Simulation summary

TaNbO5 (Cm), -1.5% biaxial strain in the (001) plane; GLLB-SC; average electron effective mass: 1.01 m_e
AgNbO3 (Fd-3m, No. 227); PBE; average volume per atom: 14.5 Å3/atom [experimental value: AgNbO3 (Pbcm): volume = 12.15 Å³/atom (292 K, diffraction)]
Al2Cu (P-3m1, No. 164); PBEsol (remark: without LO-TO splitting); highest Γ-point phonon frequency: 344 cm⁻¹
TiCSi2O8 (C2, No. 5); r2SCAN; hole effective mass (harmonic mean over directions): 2.872 m_e
Al3As2Sb (P3m1, No. 156); r2SCAN; average volume per atom: 25.0 Å3/atom
W3MoO12 (Pmm2, No. 25), -2.4% biaxial strain in the (001) plane, other dimensions held; PBE; theoretical min. direct gap: 0.372 eV
ScN (P63mc, No. 186), on the lattice of InN; r2SCAN; theoretical band gap: 3.21 eV [experimental value: unstrained ScN (Fm-3m): band gap = 0.9 eV]
InAlAsSb (Pmm2, No. 25), -0.5% biaxial strain in the (001) plane; HSE06; theoretical min. direct gap: 0.592 eV